Simulation summary

Within PBE, a (11-20)-oriented CuPt-ordered Ga2PAs surface (slab thickness = 3.9 Å) is found to have an ionization potential of 5.42 eV.
Experimentally, the (110) surface of ZnTe (F-43m) has an ionisation energy of 5.76 eV ((110) face). The (110) face of ZnTe (zinc telluride) [F-43m] (slab thickness = 10.6 Å) was studied in HSE06@PBE, where its ionization potential equals 5.56 eV.
Within HSE06@PBE, a (100)-oriented Cd2SSe surface [Pmn21] (slab thickness = 6.3 Å) is found to have an ionization potential of 6.50 eV.
The (11-20) face of ScZnInO4 (scandium zinc indium oxide) [R3m] (slab thickness = 5.1 Å) was studied in PBE, where its ionization potential equals 5.10 eV.
When SnO (P4/nmm) is measured, the ionisation energy is 4.65 eV (film, p-type, measured in air, photoelectron spectroscopy in air). A sheet of SnO [Pmn21] (2 layers) was studied in r2SCAN+rVV10, where its ionization potential equals 5.46 eV.
The (100) face of YTaO4 (yttrium tantalum oxide) [P21] (slab thickness = 5.2 Å) was studied in RPBE, where its ionization potential equals 6.38 eV.
A sheet of Cu2Bi2Al2S3Cl8 [P63/m] (1 layer) was studied in HSE06, where its ionization potential equals 6.97 eV.
Experiment gives GeSe (orthorhombic layered, Pnma) an ionisation energy of 5.48 eV (XPS). Within PBE, a sheet of alpha-GeSe (thickness of 3 layers) is found to have an ionization potential of 4.48 eV.